Calculations on VFe (Pm-3m) (no spin) with GGA-PBE yield a volume of 11.8 Å³/atom. In experiments on VFe (Pm-3m), the volume is 12.32 Å³/atom (diffraction).
Calculations on orthorhombic K3LaSb2 (No. 72) with HSE yield a theoretical least direct gap of 1.80 eV.
With r2SCAN+U, we obtain for monoclinic LiGeSbO4 (No. 4) a density of 4.30 g/cm³ and an energy above competing phases of 47 meV/atom.
Calculations on Hf5Ag3B (P63/mcm) with r2SCAN+rVV10 yield a volume of 18.2 Å³/atom.